Computed values

PtS2 (P-3m1), sheet, 1 layer by DFT-HSE06 -> ionization potential 7.04 eV
tantalum mononitride (P-62m), (10-10) face, 12.0 Å thick layer by DFT-PBEsol -> γ_surf 3.00 J/m²
InSiGeNbO8 (I-4m2) by DFT-PBEsol -> enthalpy of formation -2.21 eV/atom
Cd2Ca2SbAsI2 (Fmm2) by DFT-PBE -> mean interatomic distance between antimony and its 4 nearest neighbouring atoms 2.918 Å
Ga2InTe3, 2D sheet by DFT-r2SCAN (remark: doubtful: the cell and its end members may not have kept one structure) -> enthalpy of mixing from the two-dimensional end members GaTe and InTe of the same structure type 8.666 meV atom⁻¹
NiCoB2 (Amm2), (010) face, 4.3 Å thick layer by DFT-r2SCAN -> density of electronic states g(E) within roughly 0.2 eV on either side of the Fermi level 0.596 states/eV per atom
NiIrSi2 (Pmn21), (100) face, 3.5 Å thick layer by DFT (LDA) (remark: doubtful: it includes the strain energy of another functional's geometry) -> γ_surf 2.29 J/m²
AlGaInSb3 (Imm2), (100) face, 11.1 Å thick layer by DFT-PBEsol -> γ_surf 0.52 J/m²
Ti2NbN3 (Immm) by MACE-MPA-0 (machine-learned potential) -> B0 268 GPa
ZnN2O6 (Pa-3), gallium-on-zinc substitution, 1/4 substitution by DFT-PBEsol -> computed largest energy gap near the Fermi level 3.197 eV, computed electronic gap between occupied and empty levels 0.000 eV
MnP-type nickel monosilicide by DFT-PBE -> density of electronic states g(E) within roughly 0.2 eV on either side of the Fermi level 0.260 states/eV per atom
holmium bismuthide (Fm-3m) by DFT-r2SCAN -> enthalpy of formation -1.18 eV/atom; vs measured: formation enthalpy -220.6 kJ/mol (powder, 298 K, Knudsen effusion mass spectrometry)
ordered AlP0.5As0.5 (Pm), selenium-on-arsenic substitution (site 2 of 3), 1/6 substitution by DFT-HSE06 -> computed largest energy gap near the Fermi level 1.883 eV, computed electronic gap between occupied and empty levels 0.000 eV
MgGeO3 (R32), neutral Ge vacancy, 40-atom cell, from the pure elements by DFT-PBEsol -> E_f 10.80 eV
InGaAl2O6 (P-3m1), (10-10) surface, 8.2 Å film by DFT-PBE (remark: doubtful: it includes the strain energy of another functional's geometry) -> γ_surf 0.92 J/m²
Ga2NP (P3m1), (11-20) surface, 5.3 Å film by PW91 (remark: doubtful: it includes the strain energy of another functional's geometry) -> γ_surf 0.66 J/m²
AgIn (P4/mmm) by SevenNet-0 (machine-learned potential) (remark: doubtful: it relaxed to a cell whose proportions differ from the given one's by over 8%) -> alloy formation energy referenced to the I4/mmm phases of indium and silver -2.841 meV atom⁻¹
Si4Ge3C (P-43m), aluminum-on-silicon substitution, Al doping level: 25% by GFN1-xTB (tight binding) -> density of electronic states g(E) within roughly 0.4 eV on either side of the Fermi level 0.389 states/eV per atom
TaMo (R-3m) by optB86b-vdW -> density of electronic states g(E) within roughly 0.4 eV on either side of the Fermi level 0.775 states/eV per atom
Pt4GeSi3 (Pm) by DFT-PBE -> computed energy gap 0.00 eV
CaF2-type platinum dialuminide, neutral carbon at an interstitial site, supercell of 24 atoms, under platinum-rich conditions by MACE-MPA-0 (machine-learned potential) -> E_f 2.80 eV
CuPd2Li (Fm-3m) by DFT-r2SCAN (remark: doubtful) -> density of electronic states g(E) within roughly 0.2 eV on either side of the Fermi level 0.372 states/eV per atom, average vF 3.207 10⁵ m/s
β-silicon nitride, neutral vacant silicon site, supercell of 28 atoms, under nitrogen-rich conditions by PBE+D2 (remark: doubtful: it includes the strain energy of another functional's geometry) -> E_f 8.85 eV
Ge5Si7 (R3), tin-on-germanium substitution (site 5 of 5), 1/10 substitution by DFT-PBEsol -> computed largest energy gap near the Fermi level 0.233 eV, computed electronic gap between occupied and empty levels 0.233 eV
cadmium hafnate (R3c), (11-20) face, 11.0 Å thick layer by DFT-PBEsol -> computed energy gap 2.28 eV
YSc2Al3N6 (Cm) by PET-MAD-S 1.6 (machine-learned potential) -> ω_max(Γ) of the simulation cell 770.5 1/cm, excess enthalpy over a mechanical mixture of C2/m YSc5N6 and C2/m YAl5N6 100.0 meV atom⁻¹
ordered InTe0.5S0.5 (P3m1) by DFT (LDA) -> cell volume per atom 28.8 Å^3/atom
WSiGe (Pmmn), arsenic-on-germanium substitution, 1/8 substitution by PET-OMAD-S (machine-learned potential) -> substitution energy 0.28 eV
ordered Zn0.25Cd0.75O (Pm-3m) by SevenNet-l3i5 (machine-learned potential) (remark: doubtful: the cell and its end members may not have kept one structure) -> excess enthalpy over a mechanical mixture of Fm-3m CdO and Fm-3m ZnO 66.43 meV atom⁻¹
GeScSbSe2Te2 (F222) by DFT-PBE -> unit cell dimension a 8.198 Å, b-axis lattice constant 8.191 Å, lattice constant c 11.90 Å, density ρ 5.424 g/cc, mean nearest-neighbor separation 2.839 Å, mean interatomic distance between scandium and its 6 nearest neighbouring atoms 2.850 Å
LiNbO3-type magnesium metatitanate by rigid-ion Morse (force field) -> cell volume per atom 10.3 Å^3/atom; vs measured: MgTiO3 (R-3): volume 10.26 Å³/atom (diffraction)
MoRu (P-6m2), (11-20) surface, 4.1 Å film by DFT-r2SCAN -> γ_surf 2.75 J/m²